orthorhombic Sc3Ir [Pnma, #62] was studied in r2SCAN, where its shear modulus G equals 32 GPa and its tensile modulus equals 86 GPa.

Within r2SCAN, rhombohedral HfTaC2 [R-3m, #166] is found to have a shear modulus G of 223 GPa and a tensile modulus of 532 GPa. In experiments on HfTaC2 (alloy, Fm-3m), the Young's modulus is 559.3 GPa.

La3BiCu2O8 [P4mm] was studied in r2SCAN, where its shear modulus G equals 57 GPa and its tensile modulus equals 151 GPa.

Within r2SCAN, monoclinic BaSnO2 [P2_1/c, #14] is found to have a shear modulus G of 25 GPa and a tensile modulus of 66 GPa.

Within r2SCAN, rhombohedral Ba4MnRe2O12 [R-3m, #166] is found to have a shear modulus G of 50 GPa and a tensile modulus of 130 GPa.

cubic palladium diselenide was studied in r2SCAN, where its shear modulus G equals 13 GPa and its tensile modulus equals 38 GPa.

monoclinic BaErAgS3 [C2/m, #12] was studied in r2SCAN, where its shear modulus G equals 31 GPa and its tensile modulus equals 79 GPa.

trigonal K4Zr5O12 [P-3m1, #164] was studied in r2SCAN+rVV10, where its shear modulus G equals 61 GPa and its tensile modulus equals 160 GPa.

triclinic PdV2O6 [P-1, #2] was studied in r2SCAN+U, where its shear modulus G equals 46 GPa and its tensile modulus equals 116 GPa.

Within r2SCAN, Ta2Mn3Si [P63/mmc] is found to have a shear modulus G of 133 GPa and a tensile modulus of 327 GPa.

Within r2SCAN+rVV10, monoclinic PtIn15Se16S8 [Cm, #8] is found to have a shear modulus G of 7 GPa and a tensile modulus of 19 GPa.

orthorhombic Th2CoC [Cmcm, #63] was studied in r2SCAN, where its shear modulus G equals 49 GPa and its tensile modulus equals 129 GPa.

Within r2SCAN, trigonal La3SbN2 [P-3m1, #164] is found to have a shear modulus G of 24 GPa and a tensile modulus of 67 GPa.

Within r2SCAN, NiCoAs2S2 [P21] is found to have a shear modulus G of 87 GPa and a tensile modulus of 211 GPa.

rhombohedral Co4ZnSi3 [R3, #146] was studied in r2SCAN, where its shear modulus G equals 122 GPa and its tensile modulus equals 307 GPa.

HfGeO4 [I41/amd] was studied in r2SCAN, where its shear modulus G equals 95 GPa and its tensile modulus equals 251 GPa.

Within r2SCAN+D4, monoclinic Ag(NO3)2 (silver(II) nitrate) [C2/c, #15] is found to have a shear modulus G of 7 GPa and a tensile modulus of 20 GPa.

perovskite terbium manganite was studied in r2SCAN+U, where its shear modulus G equals 79 GPa and its tensile modulus equals 206 GPa.

Within r2SCAN, tetragonal Co11ZnGa24 [I4/mmm, #139] is found to have a shear modulus G of 64 GPa and a tensile modulus of 165 GPa.

Within r2SCAN+rVV10, tetragonal Li2SrSnTe4 [I-42m, #121] is found to have a shear modulus G of 13 GPa and a tensile modulus of 35 GPa.

Within r2SCAN, Rh2Al9 [P21/c] is found to have a shear modulus G of 74 GPa and a tensile modulus of 183 GPa.

orthorhombic Ag3Sn was studied in r2SCAN+rVV10, where its shear modulus G equals 29 GPa and its tensile modulus equals 80 GPa. In experiments on it, the Young's modulus is 75 GPa (nanoindentation).

orthorhombic BaPd2Ge [Pmmn, #59] was studied in r2SCAN, where its shear modulus G equals 18 GPa and its tensile modulus equals 49 GPa.

Sc3AlN [Pm-3m] was studied in r2SCAN+rVV10, where its shear modulus G equals 95 GPa and its tensile modulus equals 225 GPa. Experiment gives it a Young's modulus of 249 GPa (cubic).